First-principles data

Sr2SbTaO6 (I4/m, tetragonal), with the lattice vectors of Ca2SbTaO6 by HSE06@PBE -> calculated minimum direct band gap 2.716 eV
ordered InSe0.75S0.25 (P3m1, trigonal), (0001)-plane biaxial strain: +1% by LDA -> strain energy per atom 1.426 meV per atom, mean in-plane stress (negative in compression) 0.813 GPa
ZnGeO2 (Cmc21) by PBE (remark: doubtful: it includes the strain energy of another functional's geometry) -> ΔHf -1.13 eV per atom
AuP2SbSe6 (C2) by r²SCAN+D3(BJ) -> crystallographic density Dx 5.562 g cm⁻³, mean nearest-neighbor separation 2.284 angstrom, unit-cell parameter a 6.490 angstrom, cell parameter along the b axis 11.63 angstrom, unit cell dimension c 7.073 angstrom, cell angle beta (conventional cell) 107.1 °
2H-SiC (P63mc), started as wurtzite by r2SCAN -> energy per atom referenced to the P3m1 structure 3.86 meV per atom
LaBiAl2O6 (P42/mcm, tetragonal) by PBE+D3 -> calculated VBM–CBM gap 2.81 eV
Hg3SiTe (Pmmm) by LDA -> lowest zone-centre optic mode frequency (negative when imaginary) 26.48 cm^-1
Li8GeO6 (P63cm, hexagonal), +4.5% strain along [1-100], no Poisson relaxation by LDA -> calculated VBM–CBM gap 3.70 eV
TlMnLaMoO6 (F-43m, cubic) by LDA (remark: doubtful: it includes the strain energy of another functional's geometry) -> ΔHf -2.25 eV per atom
GeBi3SbS7 (P3m1, trigonal), (0001)-plane biaxial strain: -3% by PBE -> average electron effective mass 0.23 m0
Pt3Cu (Pmmm, orthorhombic), under 5 GPa by PBE (remark: without LO-TO splitting) -> highest phonon wavenumber at q = 0 (without LO–TO splitting) 202 cm^-1
cubic STO (Pm-3m, cubic), -1% uniaxial deformation along [110] by PBEsol -> atomic volume 11.8 Å³/atom; vs observed: unstrained SrTiO3 (Pm-3m): volume = 11.91 Å³/atom (diffraction)
wurtzite gallium nitride by PBEsol -> atomic volume 11.4 Å³/atom; vs observed: volume = 11.52 Å³/atom (diffraction)
Pt3PdSi4 (Pm, monoclinic), -1.5% uniaxial deformation along [100] by PBE -> electronic DOS in a window of about ±0.2 eV centered on the Fermi energy 0.230 states/eV per atom
Al3P2As (P3m1, trigonal), -1.2% uniaxial deformation along [0001] by MACE-MPA-0+D3(BJ) (machine-learned potential) -> strain energy per atom 1.310 meV per atom, uniaxial tensile stress (negative in compression) -1.683 GPa
Fe5Ni (Cmmm), -1% uniaxial strain along [100] by PBEsol -> electronic DOS in a window of about ±0.2 eV centered on the Fermi energy 1.035 states/eV per atom, degree of spin polarisation around EF 14.32 %, maximum local spin moment 2.343 Bohr magnetons, strain energy per atom 0.405 meV per atom, uniaxial tensile stress (negative in compression) -1.343 GPa
BaLa2Zr (P-6m2, hexagonal) by PBEsol -> atomic volume 33.3 Å³/atom
Na2MnF6 (Fm-3m, cubic) by PBEsol -> magnetic moment per atom 0.33 Bohr magnetons per atom
ordered Sn1.5Ge1.5N4 (Pm, monoclinic), (001)-plane biaxial strain: -1.5% by PBEsol -> atomic volume 13.8 Å³/atom
Ba2TiSnO6 (P4/mmm, tetragonal), +2% strain along [001], no Poisson relaxation by rigid-ion Morse (force field) -> strain energy per atom 3.821 meV per atom, uniaxial tensile stress (negative in compression) 4.425 GPa
La4O3S3 (P2/m, monoclinic), under 1.5 GPa by PBEsol (remark: doubtful) -> directional harmonic mean hole mass ⟨1/mh*⟩⁻¹ 0.622 m0
ordered In0.5Ga0.5Se (R3m, rhombohedral), with the lattice vectors of InGaS2 by PBE+D3(BJ) -> lowest zone-centre optic mode frequency (negative when imaginary) 47.75 cm^-1
SnWS2Te2 (P3m1) by LDA -> electronic DOS in a window of about ±0.2 eV centered on the Fermi energy 0.557 states/eV per atom
cubic perovskite potassium magnesium fluoride by r2SCAN -> average electron effective mass 0.52 m0
ordered Ga0.5Al0.5Sb (R3m, rhombohedral) by GLLB-SC -> average electron effective mass 0.03 m0
ordered In0.25Ga0.25Al0.5N (Cm, monoclinic) by SevenNet-l3i5 (machine-learned potential) -> atomic volume 12.1 Å³/atom
beta-tin nitride (P63/m, hexagonal) by PBEsol -> G_VRH 32.12 GPa, Young's modulus (Voigt–Reuss–Hill average) 88.07 GPa, elastic constant C11 143.0 GPa, elastic constant C12 106.4 GPa, elastic constant C13 69.95 GPa, elastic constant C33 256.6 GPa; vs observed: Sn3N4 (γ, spinel, Fd-3m): shear modulus = 64 GPa (nanoindentation)
MnCoPtNi (Pmmm, orthorhombic) by WC -> electronic DOS in a window of about ±0.2 eV centered on the Fermi energy 1.082 states/eV per atom, degree of spin polarisation around EF 35.96 %, maximum local spin moment 2.844 Bohr magnetons
ordered AlP0.5As0.5 (R3m, rhombohedral), (0001) in-plane biaxial strain of +1.5%, no out-of-plane cell relaxation by HSE06@PBE -> calculated minimum direct band gap 2.679 eV
scandium dichloride (ScCl2) (Fm-3m, cubic) by PBE -> electronic DOS in a window of about ±0.2 eV centered on the Fermi energy 1.940 states/eV per atom, mean Fermi velocity ⟨vF⟩ 1.121 10⁵ m/s
TiMoCu2 (P4mm, tetragonal) by SevenNet-0 (machine-learned potential) (remark: doubtful: it relaxed to a cell whose proportions differ from the given one's by over 8%) -> G_VRH 41.70 GPa, Young's modulus (Voigt–Reuss–Hill average) 116.3 GPa, elastic constant C11 216.7 GPa, elastic constant C12 172.2 GPa, elastic constant C13 161.2 GPa, elastic constant C33 226.7 GPa
ordered GaP0.4As0.6 (R3m, rhombohedral) by PBEsol -> average electron effective mass 0.07 m0